formula, space group, case, method, remark, result, expt.
Pd₃S₂, R32, -, r²SCAN, -, calculated density 7.41 g/cm³; energy relative to the most stable decomposition products 114 meV per atom; crystal binding energy relative to isolated atoms 3.92 eV per atom; density of states at the Fermi energy 0.36 per eV per atom, -
MgCu3, Pm-3m, (111) surface, r²SCAN, -, ΔE_ads of undissociated CO₂ at the r²SCAN level -0.83 eV, -
CeGdN₂, R-3m, -, r²SCAN, -, modulus of rigidity 94 GPa; Young's modulus 231 GPa, -
La2TbAu2As4, Cm, -, r²SCAN, 4f levels left out, calculated E_g 0.00 eV, -
BeSi₂C₂, P3m1, (01-12) facet, r²SCAN, -, E_surf 1.86 J/m^2, -
LuHf₂Os₆, R-3m, (01-18) facet, r²SCAN, -, E_surf 2.70 J/m^2, -
BaMgSbF, P4/nmm, -, r²SCAN, -, calculated E_g 1.57 eV, -
KNaLiTlF₆, P2₁, -, r²SCAN, -, self-trapping energy E_ST for electrons 1.30 eV; energy of the self-trapped electron level below the conduction band edge 3.14 eV; E_ST (electron localised on a metal or metalloid) 1.30 eV, -
Sb2O5, Pccn, -, HSE, -, cell volume per atom 12.3 Å3/atom, Sb2O5 (C2/c): volume = 11.37 Å³/atom (diffraction)
Co₂Sn₁₃, P-1, -, r²SCAN, -, calculated E_g 0.00 eV, -
Sr₁₆AuZr₇O₃₂, P-1, -, r2SCAN0, -, calculated E_g 3.40 eV, -
YCu₄In, F-43m, no spin, r²SCAN, -, E_form -0.30 eV per atom, -
Ba₃PO₂N₂H, P2₁/c, -, r²SCAN, -, modulus of rigidity 36 GPa; Young's modulus 91 GPa, -
Ca₂Sc₈Pt₉, I4/mmm, -, r²SCAN, -, calculated density 10.03 g/cm³; energy relative to the most stable decomposition products 27 meV per atom; crystal binding energy relative to isolated atoms 5.82 eV per atom; density of states at the Fermi energy 0.51 per eV per atom, -
Tl(IO₃)(SeO₄), P-1, -, r2SCAN+rVV10, -, modulus of rigidity 15 GPa; Young's modulus 38 GPa, -
LiPa₂TaO₈, P2, -, r²SCAN, -, E_form -3.45 eV per atom, -
Na₄CaCr₃O₁₂, Ia-3, -, r²SCAN, -, modulus of rigidity 15 GPa; Young's modulus 40 GPa, -
PdAuPbP₂, Cmcm, -, r²SCAN, -, compression modulus 92 GPa, -
MgB2O4, P21, N on O's site, "the study of a defect (r2SCAN, against HSE06's band edges)", -, defect formation energy at mid-gap under the most favorable growth conditions 1.21 eV, -
D03 TaW₃, -, (331) facet, r²SCAN, -, work function φ 4.41 eV, -
TlZr2Se4, Cmcm, -, r2SCAN+rVV10, -, cell volume per atom 24.8 Å3/atom, -
TcHg₇GeAs₆P₆, R3, (10-14) facet, r2SCAN+rVV10, perhaps lowered by a distortion, E_surf 0.32 J/m^2, -
Ni₂Co₃Te₈, P-3m1, -, r²SCAN, -, cell volume per atom 21.3 Å3/atom, -
TeO3, R-3c, (21-31) surface, "HSE06, as a correction to r2SCAN+rVV10", about 2.5 eV more on a face of like energy, "HSE06 ionisation potential (IP) 8.56 eV; EA (HSE06, most stable surface) 5.48 eV", -
AcNbO₄, I4₁/a, -, HSE, -, calculated smallest direct gap 6.06 eV, -
Tl₃InSn₃O₁₂, P-1, -, r²SCAN, -, compression modulus 163 GPa, -
LaAlF₆, R-3, -, r²SCAN, -, magnetic moment 0.00 μB per atom, -
Bi₃Ge₃O₁₁, Pn-3, "V_O⁰, O-rich", r²SCAN, -, E_form -0.17 eV, -
CsCa₃Nb₈O₁₆, P2/c, -, r²SCAN, -, Wulff-averaged surface energy 0.72 J/m^2; Wulff area fraction of the main facet family 69 %; flatness of the crystal's equilibrium form 4.03; Wulff shape elongation 1.05; sphericity of the equilibrium crystal shape 0.65; energy of formation of a 5 nm nanocrystal -2.715 eV per atom, -
Cr2VO5, Cmcm, -, r²SCAN, -, magnetic moment 0.88 μB per atom, -
AgInSiS₄, I-4, -, r²SCAN, -, cell volume per atom 24.2 Å3/atom, -
Li₃NbS₄, I-43m, (100) facet, r2SCAN+rVV10, -, ionization potential 6.10 eV, -